r2SCAN meta-GGA predicts that Ga replacing Zn (GaZn) in PtZnLa₂O₆ [C2/m] (1-in-4 replacement) (remark: doubtful: the moment doesn't fit the electron count, so bands are partly filled on this k-mesh) has a calculated widest gap near the Fermi level of 1.293 eV and a calculated gap between filled and empty levels of 0.000 eV.
r2SCAN+D3(BJ) predicts that Cu₂MgF₈ [I422] has a calculated widest gap near the Fermi level of 1.424 eV and a calculated gap between filled and empty levels of 1.424 eV.
r2SCAN meta-GGA predicts that P substituting for V in LaVO4 [P21/c] (12.5% P) has a calculated widest gap near the Fermi level of 3.885 eV and a calculated gap between filled and empty levels of 3.885 eV. In experiments on undoped LaVO4 (monoclinic monazite, P21/c), the band gap is 3.5 eV (powder).
HSE06 hybrid DFT gives Al₃In₃P₂As₄ [C222] a calculated widest gap near the Fermi level of 1.908 eV and a calculated gap between filled and empty levels of 1.908 eV.
HSE06 hybrid DFT gives I replacing S (IS) (site 1 of 2) in In₂Cu₂S₃Te [C2] (x_I = 8.33%) a calculated widest gap near the Fermi level of 0.736 eV and a calculated gap between filled and empty levels of 0.000 eV.
GW (G0W0 from r2SCAN) gives 4H-SnS2 [P63mc] a calculated widest gap near the Fermi level of 2.304 eV and a calculated gap between filled and empty levels of 2.304 eV. In experiments on it, the band gap is 2.22 eV (4-layer polytype, optical absorption).
HSE06 hybrid DFT predicts that S substituting for O (site 1 of 3) in K2SrTa2O7 [I4/mmm] (1 in 14) has a calculated widest gap near the Fermi level of 2.914 eV and a calculated gap between filled and empty levels of 2.914 eV. Experimentally, K2SrTa2O7 (I4/mmm) has an optical gap of 3.8 eV (roughly, at an unstated temperature, by diffuse reflectance, on a powder).
HSE06 hybrid DFT predicts that Al₂Ga₂P₃As [C2] has a calculated widest gap near the Fermi level of 2.063 eV and a calculated gap between filled and empty levels of 2.063 eV.
rVV10 gives GaIn₇Se₄S₄ [P3m1] a calculated widest gap near the Fermi level of 0.219 eV and a calculated gap between filled and empty levels of 0.219 eV.
SCAN+rVV10 predicts that BaNiO3 [P63mc] has a calculated widest gap near the Fermi level of 1.779 eV and a calculated gap between filled and empty levels of 1.779 eV.
r2SCAN meta-GGA gives Ga replacing Al (GaAl) (site 1 of 3) in HfAl₆MgN₈ [C2/m] (1-in-12 replacement) a calculated widest gap near the Fermi level of 1.785 eV and a calculated gap between filled and empty levels of 1.785 eV.
HSE06 hybrid DFT predicts that a neutral Ni-on-Zr antisite (10-fold site) in Zr3Ni4Sb2As2 [Fmm2] (33-atom cell) (remark: doubtful: the moment doesn't fit the electron count, so bands are partly filled on this k-mesh) has a calculated widest gap near the Fermi level of 0.284 eV, a calculated gap between filled and empty levels of 0.000 eV, a net spin moment of the cell of 2.5 μB and a largest spin moment on one atom of 1.123 μB.
DD-PBE0 gives Bi substituting for Si in thortveitite (Sc2Si2O7) [C2/m] (1 in 8) (remark: doubtful) a calculated widest gap near the Fermi level of 3.006 eV.
HSE06 hybrid DFT predicts that Si replacing Tl (SiTl) in TlNaCs₂F₆ [Fm3̄m] (1-in-4 replacement) has a calculated widest gap near the Fermi level of 5.140 eV and a calculated gap between filled and empty levels of 0.000 eV.
r2SCAN+D4 gives AlGaPSb [P4̄m2] a calculated widest gap near the Fermi level of 0.748 eV and a calculated gap between filled and empty levels of 0.748 eV.
TM predicts that ordered Mg₀.₇₅Cd₀.₂₅Se [P4̄3m] has a calculated widest gap near the Fermi level of 2.261 eV and a calculated gap between filled and empty levels of 2.261 eV.